Simulation summary

Compound, System, Method, Calculated smallest direct gap [eV], experiment
rock-salt NaBr, 3 GPa, r2SCAN, 5.406, NaBr (Fm-3m) at ambient pressure: band gap 7.1 eV